{"compound": "α-Ga2O3", "system": "-2% uniaxial deformation along [0001]", "method": "DFT (LDA)", "volume [Å³ per atom]": 9.5, "measured": "unstrained Ga2O3 (C2/m): volume 10.44 Å³/atom (273 K, diffraction)"}
{"compound": "Cu2NiAg", "space_group": "F-43m, no. 216", "method": "DFT-PBE", "volume [Å³ per atom]": 13.2}
{"compound": "FeAl", "space_group": "Pm-3m", "system": "-0.8% biaxial strain in the (001) plane", "method": "DFT-PBE", "volume [Å³ per atom]": 11.8, "measured": "unstrained FeAl (Pm-3m): volume 12.32 Å³/atom (diffraction)"}
{"compound": "BN", "space_group": "P-6m2, no. 187", "system": "(0001) in-plane biaxial strain of +1%", "method": "DFT (LDA)", "volume [Å³ per atom]": 8.9, "measured": "unstrained BN (F-43m): volume 5.91 Å³/atom (diffraction)"}
{"compound": "NbNiSi4", "space_group": "F222, no. 22", "method": "DFT-PBE", "volume [Å³ per atom]": 13.9}
{"compound": "In2GaAlSbAs3", "space_group": "Pmm2, no. 25", "method": "PET-OMAD-S (machine-learned potential)", "volume [Å³ per atom]": 26.8}
{"compound": "Hf5Al2C3", "space_group": "R-3m, no. 166", "system": "under 12 GPa pressure", "method": "PET-OMAD-S (machine-learned potential)", "volume [Å³ per atom]": 14.4}
{"compound": "MnFePt6", "space_group": "Fm-3m", "method": "DFT-r2SCAN", "volume [Å³ per atom]": 14.8}